formula & space group & system & lab value & method & result \\
\hline
Al2HfN5Zr2 & R-3m, rhombohedral & - & - & PBEsol & density ρ 7.712 g/cm³; mean distance to the closest neighbouring atom 2.134 angstrom; cell length a 3.071 angstrom; c 38.36 angstrom; ⟨d_NN⟩ (Al site, 6-fold coordination) 2.094 angstrom \\
β-cobalt monoaluminide & - & - & bulk modulus 162 GPa & PBEsol & bulk modulus B_0 195 GPa \\
Ti2MnOs & Fm-3m & at 1.5 GPa & - & PBE & cell length a 6.077 angstrom; density ρ 10.09 g/cm³; mean distance to the closest neighbouring atom 2.631 angstrom; d_min(Mn–first shell) 2.631 angstrom; maximum first-shell Mn–neighbour separation r_max 2.631 angstrom; dilatation ΔV/V -0.714 % \\
SnPtSe4 & - & sheet & - & LDA & E_vac − E_CBM 4.88 eV \\